With PBE, we obtain for TiPt2NiSi4 (Pm) an a of 5.511 Å, a b lattice parameter of 3.507 Å, a length of lattice vector c of 6.124 Å and an angle β between the conventional lattice vectors a and c of 90.82 °.

With PBEsol, we obtain for hexagonal CsTiBr3 (P63/mmc, hexagonal) an a of 7.685 Å, a length of lattice vector c of 5.851 Å, a density of 4.666 g/cm^3, an average nearest-neighbor distance of 2.846 Å and an average distance between Ti and its 8 nearest neighbours of 2.708 Å. In experiments on CsTiBr3 (P63/mmc), a = 7.656, c = 6.357 Å (diffraction).

Calculations on Br substituting for S (site 2 of 2) in Hg6S2Se3Te (P3m1) (1 in 8) with LDA yield an a of 4.306 Å, a length of lattice vector c of 20.93 Å, an average distance from the dopant site to its 4 nearest neighbors of 2.908 Å and a lattice volume change on a per-atom basis of 1.497 %.

Calculations on Sn-site Al in tetragonal Sr2HfSnO6 (I4/m, tetragonal) (1 in 4) with PBEsol yield an a of 5.677 Å, a length of lattice vector c of 8.147 Å, an average distance from the dopant site to its 6 nearest neighbors of 1.954 Å and a lattice volume change on a per-atom basis of -1.752 %.

Calculations on Sc-site In (site 1 of 3) in monoclinic Sc5AlN6 (C2/m, monoclinic) (1 in 10) with r2SCAN yield an a of 16.36 Å, a b lattice parameter of 3.151 Å, a length of lattice vector c of 5.458 Å, an average distance from the dopant site to its 6 nearest neighbors of 2.284 Å and a lattice volume change on a per-atom basis of 0.933 %.

With PBEsol, we obtain for tetragonal VMnC (I-4m2, tetragonal) an a of 3.922 Å, a length of lattice vector c of 7.722 Å, a density of 6.591 g/cm^3, an average nearest-neighbor distance of 1.907 Å and a minimum nearest-neighbour distance of 1.871 Å.

Calculations on Se-site Sb in trigonal MoReS3Se (P3m1, trigonal) (1 in 4) with PBE+D3(BJ) (remark: doubtful: the cells may differ in a second way, such as a distortion that only some of them made, so their differences needn't come from the stated change) yield an a of 3.152 Å, a length of lattice vector c of 12.41 Å, an average distance from the dopant site to its 3 nearest neighbors of 2.792 Å and a lattice volume change on a per-atom basis of 1.492 %.

Calculations on Ge-site Sn (8-fold site) in hexagonal Co3Ge2 (P-6m2, hexagonal) (1 in 12) with PBE yield an a of 3.943 Å, a length of lattice vector c of 4.912 Å, an average distance from the dopant site to its 8 nearest neighbors of 2.626 Å and a lattice volume change on a per-atom basis of 1.564 %.

Calculations on Ruddlesden–Popper Sr3Ti2O7 (I4/mmm, tetragonal) with PBEsol yield an a of 3.887 Å and a length of lattice vector c of 20.22 Å. When it is measured, a = 3.898, c = 20.341 Å (powder, 300 K, X-ray diffraction).

Calculations on Al-site Zn in trigonal Cu2InAlO4 (P-3m1, trigonal) (1 in 4) with PBEsol yield an a of 3.108 Å, a length of lattice vector c of 11.49 Å, an average distance from the dopant site to its 6 nearest neighbors of 2.137 Å and a lattice volume change on a per-atom basis of 2.136 %.

With PBEsol, we obtain for S-site Bi in NaCl-type CaS (12.5% Bi) an a of 5.739 Å, an average distance from the dopant site to its 6 nearest neighbors of 2.989 Å and a lattice volume change on a per-atom basis of 5.774 %.

Calculations on In-site Cd (next to 4 As) in trigonal In2GaPAs2 (P3m1, trigonal) (1 in 8) with PBEsol yield an a of 4.127 Å, a length of lattice vector c of 10.29 Å, an average distance from the dopant site to its 4 nearest neighbors of 2.573 Å and a lattice volume change on a per-atom basis of -0.730 %.

Calculations on orthorhombic ordered Sn0.5Ge0.5O2 (Cmmm, orthorhombic) with PBE yield an a of 6.528 Å, a b lattice parameter of 6.645 Å and a length of lattice vector c of 3.086 Å.

With r2SCAN, we obtain for Sn-site Sb in tetragonal SrSnP (P4/nmm, tetragonal) (12.5% Sb) an a of 4.388 Å, a length of lattice vector c of 8.959 Å, a mean separation between the doped site and its nearest neighbour (NN) of 2.458 Å and a lattice volume change on a per-atom basis of 0.066 %.

With PBE, we obtain for cubic Nb3W (Fm-3m, cubic) an a of 6.533 Å, a density of 11.02 g/cm^3, an average nearest-neighbor distance of 2.829 Å and a minimum nearest-neighbour distance of 2.829 Å.

With LDA, we obtain for zincblende Sn0.5Ge0.5 an a of 6.057 Å.

Calculations on Ge3N4 (I-43d) with PBEsol yield an a of 6.808 Å, a density of 5.767 g/cm^3, an average nearest-neighbor distance of 1.848 Å and an average distance between Ge and its 4 nearest neighbours of 1.848 Å. As measured, Ge3N4 (rhombohedral, R-3) has a density of 5.25 g/cm³ (pycnometry).

Calculations on orthorhombic ordered Zr0.25Ti0.75N (Cmmm, orthorhombic) with PBE yield an a of 6.141 Å, a b lattice parameter of 8.684 Å and a length of lattice vector c of 3.078 Å.

With PBE+D3(BJ), we obtain for Sn3S4Se2 (C2/m) an a of 13.51 Å, a b lattice parameter of 3.725 Å, a length of lattice vector c of 8.687 Å, a density of 5.023 g/cm^3, an average nearest-neighbor distance of 2.602 Å and an angle β between the conventional lattice vectors a and c of 103.8 °.

Calculations on rutile ZnF2 with r2SCAN yield an a of 4.707 Å, a length of lattice vector c of 3.138 Å, a density of 4.937 g/cm^3, an average nearest-neighbor distance of 2.018 Å and a minimum nearest-neighbour distance of 2.018 Å. Experimentally, ZnF2 (P42/mnm) has a = 4.703, c = 3.134 Å (rutile) and a density of 4.95 g/cm³ (tetragonal).

With r2SCAN, we obtain for Hf substituting for Zr (site 1 of 2) in ZrSiC2 (P3m1) (1 in 8) an a of 3.332 Å, a length of lattice vector c of 11.08 Å, an average distance from the dopant site to its 4 nearest neighbors of 2.129 Å and a lattice volume change on a per-atom basis of -0.247 %.

With PBE+D3(BJ), we obtain for S-site Bi (next to 3 Ti) in hexagonal TiMoS4 (P-6m2, hexagonal) (1 in 16) an a of 3.191 Å, a length of lattice vector c of 12.48 Å, an average distance from the dopant site to its 3 nearest neighbors of 3.030 Å and a lattice volume change on a per-atom basis of 3.316 %.

With rev-vdW-DF2, we obtain for alpha-GeS an a of 10.58 Å, a b lattice parameter of 3.687 Å, a length of lattice vector c of 4.286 Å, a density of 4.158 g/cm^3, an average nearest-neighbor distance of 2.462 Å and an avg. interlayer spacing of 5.291 Å. Experimentally, it has a = 10.44, b = 3.65, c = 4.3 Å (diffraction, on the paper's own axes) and a density of 4.24 g/cm³ (single crystal, 298 K).

With PBE+D3(BJ), we obtain for Bi substituting for S (site 1 of 3) in SnTi2S6 (P-3m1) (4.17% Bi) an a of 3.486 Å, a length of lattice vector c of 17.06 Å, an average distance from the dopant site to its 3 nearest neighbors of 2.987 Å and a lattice volume change on a per-atom basis of 1.020 %.

With PBEsol, we obtain for tetragonal ordered Hf0.25Ti0.75O2 (P-4m2, tetragonal) an a of 3.827 Å and a length of lattice vector c of 9.793 Å.

With PBEsol, we obtain for orthorhombic Fe4Ni (Fmmm, orthorhombic) an a of 2.838 Å, a b lattice parameter of 3.904 Å, a length of lattice vector c of 19.56 Å, a density of 8.647 g/cm^3, an average nearest-neighbor distance of 2.410 Å and an average distance between Fe and its 8 nearest neighbours of 2.416 Å.

With r2SCAN, we obtain for α-Na2MoO4 an a of 9.067 Å. When it is measured, a = 9.109 Å (298 K, time-of-flight neutron powder diffraction).

With PBE+D3(BJ), we obtain for hexagonal NbMoS4 (P-6m2, hexagonal) an a of 3.223 Å and a length of lattice vector c of 11.95 Å.

With PBE, we obtain for orthorhombic ordered Si0.5Ge0.5 (Pnma, orthorhombic) an a of 6.527 Å, a b lattice parameter of 3.948 Å, a length of lattice vector c of 6.843 Å, a density of 3.794 g/cm^3, an average nearest-neighbor distance of 2.403 Å and a smallest separation between two non-hydrogen atoms of 2.381 Å.

With PBEsol, we obtain for orthorhombic FeNi2 (Pmmm, orthorhombic) an a of 2.460 Å, a b lattice parameter of 3.506 Å, a length of lattice vector c of 7.408 Å, a density of 9.005 g/cm^3, an average nearest-neighbor distance of 2.452 Å and a minimum nearest-neighbour distance of 2.446 Å. When FeNi2 (awaruite, Pm-3m) is measured, the density is 8.1 g/cm³ (natural mineral, specific gravity, minor Co, S and SiO2).

Calculations on orthorhombic NiSi (Pnma, orthorhombic) with PBE yield an a of 5.190 Å, a b lattice parameter of 3.359 Å, a length of lattice vector c of 5.625 Å, a density of 5.878 g/cm^3, an average nearest-neighbor distance of 2.289 Å and a minimum nearest-neighbour distance of 2.289 Å. In experiments on it, a = 5.178, b = 3.331 Å (orthorhombic Pnma, Pnma setting, powder XRD, on the paper's own axes) and the density is 5.86 g/cm³ (B31 (MnP type)).

With PBEsol, we obtain for trigonal ordered Si0.5Ge0.375Sn0.125 (P3m1, trigonal) an a of 3.974 Å and a length of lattice vector c of 13.23 Å.